{"formula": "ZnAlAsSe", "sg": "R3m, rhombohedral", "xc": "r2SCAN+rVV10 for the defects, against the other code's G0W0 band edges", "p-type pinning energy E_pin(p) − E_VBM(G₀W₀) [eV]": 0.96, "E_CBM(G0W0) − EF at the n-type doping limit [eV]": 0.35}
{"formula": "Ag2BeGeSe4", "sg": "I-4, tetragonal", "xc": "r2SCAN+rVV10", "incompressibility [GPa]": 62}
{"formula": "gamma-TiAl", "sg": "P4/mmm", "xc": "r2SCAN", "absorption length at 30.4 nm (TDDFT) [nm]": 15.3, "absorption length at 58.4 nm (TDDFT) [nm]": 52.4, "reflectivity at 30.4 nm (TDDFT) [%]": 0.62, "reflectivity at 58.4 nm (TDDFT) [%]": 4}
{"formula": "cubic strontium titanium trioxide", "observed": "volume = 11.91 Å³/atom (diffraction)", "xc": "r2SCAN", "volume [Å^3/atom]": 11.9}
{"formula": "Sr3Ta2O8", "sg": "C2/c", "xc": "HSE06", "computed lowest direct bandgap [eV]": 5.62}
{"formula": "1T-silicon ditelluride", "sg": "P-3m1, trigonal", "xc": "r2SCAN+D4", "volume [Å^3/atom]": 28.1}
{"formula": "AuIn5Se4S4", "sg": "P-42m", "xc": "r2SCAN", "electronic part of the relative permittivity at the r²SCAN level": 7.44}
{"formula": "ZrNbRh6", "sg": "P63/mmc, hexagonal", "case": "(20-21) face", "xc": "r2SCAN", "E_surf [J m⁻²]": 2.54}
{"formula": "Zn2VN3", "sg": "Cmc21", "xc": "Boltzmann equation in r2SCAN", "proportion of κL due to wave-like phonon tunnelling at room temperature (Boltzmann equation, r2SCAN) [%]": 0.67, "ratio of κL in the most conductive direction to that in the least conductive at room temperature (Boltzmann transport, r²SCAN)": 1.06, "smallest principal value of the lattice thermal conductivity tensor at room temperature calculated with the r²SCAN functional [W m-1 K-1]": 26.9, "mean phonon Γ/ω at room temperature (r2SCAN BTE) [%]": 1.28, "mean κ_lat at room temperature obtained by solving the phonon Boltzmann equation with r2SCAN force constants [W m-1 K-1]": 27.56}
{"formula": "Zr2Ge", "sg": "I4/mcm, tetragonal", "case": "(332) face", "xc": "PBEsol", "vacuum work function [eV]": 3.99}
{"formula": "Mg2Ga2Se5", "sg": "P-3m1, trigonal", "xc": "HSE06", "computed band-gap energy [eV]": 1.38}
{"formula": "Sr3AlAs3", "sg": "Cmce, orthorhombic", "xc": "r2SCAN+rVV10", "modulus of elasticity in shear [GPa]": 27, "modulus of elasticity in tension [GPa]": 68}